When CuBS2 in P21 is calculated with r²SCAN (remark: signs depend on the cell's orientation), the piezoelectric modulus e<sub>34</sub> is -0.54 C/m2 and the piezoelectric modulus e<sub>36</sub> is 0.11 C/m2. We ran r2SCAN+SOC on ordered HgTe<sub>0.5</sub>Se<sub>0.25</sub>S<sub>0.25</sub> in No. 121 (remark: The undoped crystal's own electrons and holes change the coefficient by 10 μV/K or more up to 10¹⁹ per cm³ at 300 K, up to 10²⁰ at 600 K and up to 10²⁰ at 900 K, and the second set's often at heavier doping and lower temperature too. Those values, of which some even have their sign reversed, hang on the gap, and on giving electrons and holes the same relaxation time. r2SCAN usually makes a gap too narrow. HSE06 gives these bands no gap) and found that its intrinsic σ/τ along the a axis at room temperature is 0.66 ×10¹⁸ per Ω m s, its intrinsic σ/τ along the a axis at 600 K is 2.1 ×10¹⁸ per Ω m s, its intrinsic σ/τ along the a axis at 900 K is 3.8 ×10¹⁸ per Ω m s, its intrinsic electrical conductivity in the c direction divided by the relaxation time at room temperature is 0.66 ×10¹⁸ per Ω m s, its intrinsic electrical conductivity in the c direction divided by the relaxation time at 600 K is 1.9 ×10¹⁸ per Ω m s and its intrinsic electrical conductivity in the c direction divided by the relaxation time at 900 K is 3.6 ×10¹⁸ per Ω m s. When KPbScBr6 in P-31c is calculated with r2SCAN+rVV10 (remark: has imaginary modes; without LO-TO splitting), the top zone-centre optical mode is 259 1/cm. We ran r2SCAN+SOC on electrons in Bi(SO4)F in C2/m and found that its highest power factor normalised by the relaxation time at room temperature is 9.6 ×10¹⁰ W/(m K² s), its highest power factor normalised by the relaxation time at 600 K is 21 ×10¹⁰ W/(m K² s) and its highest power factor normalised by the relaxation time at 900 K is 32 ×10¹⁰ W/(m K² s). We ran r2SCAN+SOC on GeB<sub>3</sub> in No. 74 and found that its number density of carriers of each sign without doping at 900 K is 2.8e+15 cm^-3. When Ag<sub>3</sub>VSeS<sub>3</sub> in No. 160 is calculated with r2SCAN+rVV10 (remark: without LO-TO splitting), the top zone-centre optical mode is 396 1/cm. We ran r²SCAN on Lu<sub>6</sub>IrO<sub>12</sub> in No. 148 and found that its rms displacement of Lu along c at 298 K is 0.063 Å, its Lu RMS displacement ⊥ c at 298 K is 0.067 Å, its rms displacement of Ir along c at 298 K is 0.052 Å, its Ir RMS displacement ⊥ c at 298 K is 0.052 Å, its rms displacement of O along c at 298 K is 0.075 Å and its O RMS displacement ⊥ c at 298 K is 0.079 Å. We ran r²SCAN on Zn<sub>3</sub>P<sub>2</sub>S<sub>8</sub> in No. 118 and found that its max. polar LO freq. is 629 1/cm. We ran r2SCAN+SOC on holes in BaCaTa<sub>2</sub>O<sub>7</sub> in No. 71 and found that its highest power factor normalised by the relaxation time at room temperature is 10 ×10¹⁰ W/(m K² s), its highest power factor normalised by the relaxation time at 600 K is 15 ×10¹⁰ W/(m K² s) and its highest power factor normalised by the relaxation time at 900 K is 20 ×10¹⁰ W/(m K² s). When okayamalite (Ca<sub>2</sub>SiB<sub>2</sub>O<sub>7</sub>) is calculated with r²SCAN, the rms displacement of Ca along c at 298 K is 0.071 Å, the Ca RMS displacement ⊥ c at 298 K is 0.070 Å, the rms displacement of Si along c at 298 K is 0.061 Å, the Si RMS displacement ⊥ c at 298 K is 0.053 Å, the rms displacement of B along c at 298 K is 0.062 Å and the B RMS displacement ⊥ c at 298 K is 0.067 Å. When NiGaO<sub>3</sub> in No. 2 is calculated with r2SCAN+U, the mean onsite force constant of the nickel atoms is 382 N/m, the mean onsite force constant of the gallium atoms is 257 N/m and the mean onsite force constant of the oxygen atoms is 235 N/m. When BaCdP<sub>2</sub>O<sub>7</sub> in No. 2 is calculated with r²SCAN, the volume is 13.6 Å³ per atom. Experimentally, BaCdP2O7 (P-1) has a volume of 13.45 Å³/atom (diffraction). When PrY<sub>3</sub>S<sub>6</sub> in No. 11 (at 300 K) is calculated with r²SCAN, the κ<sub>L</sub> along a is 2.5 W/(m·K), the lattice thermal conductivity κ<sub>l</sub> in the b direction is 4.7 W/(m·K) and the c-axis lattice thermal conductivity is 3.2 W/(m·K). When vacancy-ordered double perovskite Cs<sub>2</sub>ZrCl<sub>6</sub> (at 300 K) is calculated with r2SCAN+rVV10, the frequency ω at which the normalized cumulative κ<sub>L</sub> of 100 nm grains reaches 50% is 30 1/cm and the frequency ω at which the normalized cumulative κ<sub>L</sub> of 100 nm grains reaches 90% is 107 1/cm. We ran r²SCAN on NaCrSe<sub>2</sub> in No. 166 (at 300 K) and found that its frequency ω at which the normalized cumulative κ<sub>L</sub> reaches 50% is 91 1/cm and its frequency ω at which the normalized cumulative κ<sub>L</sub> reaches 90% is 155 1/cm. We ran r²SCAN on Cu<sub>2</sub>ZnSiTe<sub>3</sub>S in No. 8 (at 600 K) and found that its single-grain lattice thermal conductivity κ<sub>l</sub> (a axis, 100 nm grain) is 1.8 W/(m·K), its intragranular κ<sub>lat</sub> along the b axis (grain size 100 nm) is 1.8 W/(m·K) and its lattice contribution to the thermal conductivity along c within one grain of size 100 nm is 1.6 W/(m·K). When Zn<sub>2</sub>AuGaTe<sub>4</sub> in No. 121 is calculated with r2SCAN and r2SCAN+rVV10, the ordinary index of refraction n<sub>o</sub> (E ⊥ c) is 3.235 and the refractive index for light polarized along the c axis is 3.189. When gamma-Fe<sub>2</sub>WO<sub>6</sub> is calculated with r2SCAN+U, the hull distance is 10 meV/atom and the density ρ is 6.82 g/cc. We ran r²SCAN on Gd<sub>7</sub>LuO<sub>12</sub> in No. 24 and found that its RMS atomic displacement (Gd, a axis, 298 K) is 0.065 Å, its Gd rms displacement from equilibrium along b, ⟨u_b²⟩^(1/2), at 298 K is 0.065 Å, its rms displacement of Gd along c at 298 K is 0.065 Å, its RMS atomic displacement (Lu, a axis, 298 K) is 0.063 Å, its Lu rms displacement from equilibrium along b, ⟨u_b²⟩^(1/2), at 298 K is 0.062 Å and its rms displacement of Lu along c at 298 K is 0.063 Å. When Zn<sub>3</sub>BeO<sub>4</sub> in No. 121 is calculated with r²SCAN, the square of the largest thickness-shear coupling factor k is 7.7 %, the maximum effective transverse piezoelectric stress constant of a clamped thin film is 0.75 C/m2 and the maximum piezoelectric energy-harvesting figure of merit (FOM) is 7.4 GPa. When Ce<sub>3</sub>MgAlS<sub>7</sub> in No. 173 is calculated with r²SCAN, the net spin moment is 0.25 Bohr magnetons per atom. When half-Heusler ZrRhSb (at 600 K) is calculated with r²SCAN, the frequency ω at which the normalized cumulative κ<sub>L</sub> of 100 nm grains reaches 50% is 100 1/cm and the frequency ω at which the normalized cumulative κ<sub>L</sub> of 100 nm grains reaches 90% is 166 1/cm. When Cs<sub>2</sub>SrV<sub>4</sub>O<sub>12</sub> in No. 123 is calculated with r²SCAN, the α<sub>e</sub> is 6.01, the hole Fröhlich coupling constant is 6.65 and the averaged LO-phonon energy E<sub>LO</sub> is 42 meV. We ran r²SCAN on NdGaO<sub>3</sub> in No. 62 (at 300 K) and found that its lattice heat conductivity is 6.4 W/(m·K), its κ<sub>lat</sub> without phonon-isotope scattering is 6.5 W/(m·K), its lattice thermal conductivity at a grain size of 100 nm is 4.1 W/(m·K), its lattice thermal diffusivity is 2.2 mm²/s, its isochoric volumetric heat capacity is 2.85 MJ/(m³ K) and its anharmonic phonon linewidth as a percentage of phonon frequency (weighted by heat capacity) is 2.5. In the lab, it shows a thermal conductivity of 6.8 W/(m K) (295 K, dc heated bar).